At the PBE+D3(BJ) level, a sheet of Sb2S3 (C2/m) (2 layers) shows a computed Eg of 1.03 eV. In experiments on bulk Sb2S3 (orthorhombic, Pnma), the band gap is 1.7 eV (300 K).
According to vdW-DF2, the (001) surface of TiGeSi (C2/c) (4.3 Å film) has a computed Eg of 0.00 eV.
At the r2SCAN level, magnesium metasilicate ilmenite shows an average volume per atom of 8.7 Å³ per atom. Measurements on it find a volume of 8.75 Å³/atom (diffraction).
According to PBE+D3, InGa3As4 (#8) has a computed Eg of 0.00 eV. As measured, In0.25Ga0.75As (alloy, F-43m) has a band gap of 1.18 eV (film, strained on GaAs, optical measurement).